At the PET-MAD-S 1.6 (machine-learned potential) level, MgZn2O3 (space group I-4m2) (+1% biaxial strain in the (100) plane) shows a direction-averaged lattice contribution to the thermal conductivity at room temperature of 35.41 W/(m·K), a phonon thermal conductivity κph in the plane normal to c at room temperature of 39.52 W/(m·K) and a Tr(κL)/3 at room temperature with zero isotopic mass variance of 38.25 W/(m·K).
In experiments on ZnSe (F-43m) at ambient pressure, the thermal conductivity is 17.68 W/(m K) (295 K, photopyroelectric diffusivity and effusivity). At the PET-OMat-S (machine-learned potential) level, ZnSe (at 0.5 GPa) shows a direction-averaged lattice contribution to the thermal conductivity at room temperature of 16.75 W/(m·K) and a Tr(κL)/3 at room temperature with zero isotopic mass variance of 17.61 W/(m·K).
At the PET-OMat-S (machine-learned potential) level, wurtzite MgTe shows a direction-averaged lattice contribution to the thermal conductivity at room temperature of 11.77 W/(m·K), a phonon thermal conductivity κph in the plane normal to c at room temperature of 11.17 W/(m·K), a c-axis κ_lat at room temperature of 12.97 W/(m·K) and a Tr(κL)/3 at room temperature with zero isotopic mass variance of 12.22 W/(m·K).
At the PET-MAD-S 1.6 (machine-learned potential) level, GeC (space group R-3m) (+3% uniaxial strain along [1-100]) shows a direction-averaged lattice contribution to the thermal conductivity at room temperature of 89.26 W/(m·K), a phonon thermal conductivity κph in the plane normal to c at room temperature of 102.9 W/(m·K), a c-axis κ_lat at room temperature of 62.00 W/(m·K) and a Tr(κL)/3 at room temperature with zero isotopic mass variance of 144.3 W/(m·K).